1. IrSb3 skutterudite, on the lattice of CoSb3: PET-OMAD-S (machine-learned potential) polycrystalline longitudinal sound velocity 4.979 km s⁻¹, transverse wave speed cT in a polycrystalline solid 2.575 km s⁻¹, Debye temperature from elastic constants 303.1 K; vs measured: unstrained IrSb3 (skutterudite, Im-3): longitudinal speed of sound = 4675 m/s (298 K, ultrasonic), transverse speed of sound = 2717 m/s, or 2.717 km/s (298 K, ultrasonic), Debye temperature = 303 K
2. lonsdaleite (C) in P63/mmc: DFT-LDA polycrystalline longitudinal sound velocity 18.23 km s⁻¹, transverse wave speed cT in a polycrystalline solid 12.33 km s⁻¹, Debye temperature from elastic constants 2262 K; vs measured: C (diamond, Fd-3m): longitudinal speed of sound = 18200 m/s, or 18.2 km/s (natural diamond), transverse speed of sound = 12.3 km/s (derived from measured elastic constants), Debye temperature = 2200 K (single crystal, calorimetric)
3. B2 YZn in Pm-3m: PET-OMat-S (machine-learned potential) polycrystalline longitudinal sound velocity 4.205 km s⁻¹, transverse wave speed cT in a polycrystalline solid 2.420 km s⁻¹, Debye temperature from elastic constants 281.7 K; vs measured: Debye temperature = 306.8 K (single crystal, from elastic constants, single-crystal elastic constants)
4. PbZn in Pm-3m: PET-OMAD-S (machine-learned potential) polycrystalline longitudinal sound velocity 2.284 km s⁻¹, transverse wave speed cT in a polycrystalline solid 0.689 km s⁻¹, Debye temperature from elastic constants 82.33 K
5. Ag: PET-MAD-S 1.6 (machine-learned potential) polycrystalline longitudinal sound velocity 3.477 km s⁻¹, transverse wave speed cT in a polycrystalline solid 1.712 km s⁻¹, Debye temperature from elastic constants 220.6 K; vs measured: longitudinal speed of sound = 3.65 km/s (polycrystal, 295 K), transverse speed of sound = 1.59 km/s (293 K, isotropic solid), Debye temperature = 225 K (fcc)
6. NbBiK2O6 in Fm-3m: SevenNet-l3i5 (machine-learned potential) polycrystalline longitudinal sound velocity 6.520 km s⁻¹, transverse wave speed cT in a polycrystalline solid 3.855 km s⁻¹, Debye temperature from elastic constants 524.3 K
7. MnTiCa2O6 in Fm-3m, on the lattice of Sr2TiMnO6: SevenNet-0 (machine-learned potential) polycrystalline longitudinal sound velocity 7.650 km s⁻¹, transverse wave speed cT in a polycrystalline solid 4.362 km s⁻¹, Debye temperature from elastic constants 633.8 K
8. MoTa in Pm-3m: PET-MAD-S 1.6 (machine-learned potential) polycrystalline longitudinal sound velocity 4.560 km s⁻¹, transverse wave speed cT in a polycrystalline solid 2.361 km s⁻¹, Debye temperature from elastic constants 307.4 K
9. B2 CoAl in Pm-3m: SevenNet-l3i5 (machine-learned potential) polycrystalline longitudinal sound velocity 6.975 km s⁻¹, transverse wave speed cT in a polycrystalline solid 3.759 km s⁻¹, Debye temperature from elastic constants 551.5 K; vs measured: Debye temperature = 630 K (calorimetric, adiabatic low-temperature calorimetry)
10. Cu: DFT-LDA (remark: doubtful) polycrystalline longitudinal sound velocity 5.376 km s⁻¹, transverse wave speed cT in a polycrystalline solid 2.578 km s⁻¹, Debye temperature from elastic constants 389.2 K; vs measured: longitudinal speed of sound = 5.01 km/s (298 K), transverse speed of sound = 2270 m/s (298 K, rolled), Debye temperature = 340 K (approximate)
11. Heusler AlRu2Ta in Fm-3m: optB88-vdW polycrystalline longitudinal sound velocity 6.001 km s⁻¹, transverse wave speed cT in a polycrystalline solid 3.345 km s⁻¹, Debye temperature from elastic constants 452.0 K
12. FeMgSrH6 in F-43m: MACE-MPA-0+D3(BJ) (machine-learned potential) polycrystalline longitudinal sound velocity 5.376 km s⁻¹, transverse wave speed cT in a polycrystalline solid 2.796 km s⁻¹, Debye temperature from elastic constants 449.3 K
13. bcc Sb: PET-OMat-S (machine-learned potential) polycrystalline longitudinal sound velocity 3.378 km s⁻¹, transverse wave speed cT in a polycrystalline solid 1.526 km s⁻¹, Debye temperature from elastic constants 170.2 K; vs measured: Sb (R-3m): transverse speed of sound = 1800 m/s (295 K), Debye temperature = 211 K (low-temperature value); Sb (rhombohedral, R-3m): longitudinal speed of sound = 3140 m/s (293 K)
14. W: MACE-MPA-0 (machine-learned potential) polycrystalline longitudinal sound velocity 5.462 km s⁻¹, transverse wave speed cT in a polycrystalline solid 2.812 km s⁻¹, Debye temperature from elastic constants 372.0 K; vs measured: longitudinal speed of sound = 5410 m/s, transverse speed of sound = 2870 m/s (bcc), Debye temperature = 310 K (approximate value)
15. SiGe in F-43m, on the lattice of SiSn: GFN1-xTB (tight binding) polycrystalline longitudinal sound velocity 5.609 km s⁻¹, transverse wave speed cT in a polycrystalline solid 2.946 km s⁻¹, Debye temperature from elastic constants 325.1 K
16. TaSTe in F-43m: CHGNet 0.3.0 (machine-learned potential) (remark: doubtful: the cell is unstable against strain in DFT) polycrystalline longitudinal sound velocity 2.026 km s⁻¹, transverse wave speed cT in a polycrystalline solid 0.797 km s⁻¹, Debye temperature from elastic constants 90.32 K